hexagonal Mn₃Ge (P6₃/mmc) | PBEsol+SOC | density of electronic states g(E) within roughly 0.2 eV on either side of the Fermi level: 1.046 states/eV per atom | largest atomic spin magnetic moment: 2.951 μ_B | largest absolute orbital contribution to an atom's magnetic moment: 0.007 μ_B [experimental value: ordered moment 2 μB (hexagonal, for Mn, neutron diffraction)]
Ba₃Be₃As₂PH₃ (R3) | PET-OMAD-S (machine-learned potential) | VRH shear modulus G: 43.48 GPa | Young's modulus (Voigt–Reuss–Hill average): 103.9 GPa | max. Γ phonon freq. (computed cell): 1495 cm⁻¹ | ΔE_mix vs. P3m1 BaBePH and P3m1 BaBeAsH: -0.753 meV per atom | Poisson's ratio (Voigt–Reuss–Hill average): 0.195 | longitudinal sound velocity v_l (polycrystalline): 4.827 km s⁻¹
WRh₃ (I4/mmm), under 5 GPa pressure | optB86b-vdW | volume per atom: 14 A^3/atom [experimental value: WRh3 (P63/mmc) at ambient pressure: volume 14.00 Å³/atom (diffraction)]
TaZrCrRu (P4mm), lattice fixed to that of TaNbCrRu | DFT-LDA | computed band gap: 0.0 eV
MgTi₂B₆ (P6/mmm), lattice fixed to that of MgSc₂B₆ | PBEsol+DMFT | long-time d-shell moment in the paramagnet (maximum over sites): 0.086 μ_B | maximum equal-time d-shell moment: 1.553 μ_B | quasiparticle mass renormalisation: 1.104
Au₇Ga (Fm-3m) | DFT-LDA | density of electronic states g(E) within roughly 0.2 eV on either side of the Fermi level: 0.326 states/eV per atom
Lu3MoO6 (R-3) | HSE | total magnetic moment per atom: 0.3 μ_B/atom
Ag₂Cu₂TiTe₄ (I-42m) | MACE-MPA-0 (machine-learned potential) | VRH shear modulus G: 16.36 GPa | Young's modulus (Voigt–Reuss–Hill average): 42.95 GPa | single-crystal elastic constant C11: 58.46 GPa | single-crystal elastic constant C12: 29.27 GPa | single-crystal elastic constant C13: 29.75 GPa | single-crystal elastic constant C33: 49.99 GPa
NiPtAl₂ (I-4m2) | HSE | computed band gap: 0.0 eV
MgLaAgSiGe (C2221) | OFR2 | volume per atom: 20 A^3/atom
Pb₃HgSeTe₃ (Amm2) | GGA-PBEsol | bulk modulus K: 31 GPa
Ca₂Os₂Ge₂C (C2/m), lattice fixed to that of Ca₂Fe₂Ge₂C | PET-OMat-S (machine-learned potential) | lowest q = 0 optical phonon frequency ν_opt (minus sign if imaginary): 115.6 cm⁻¹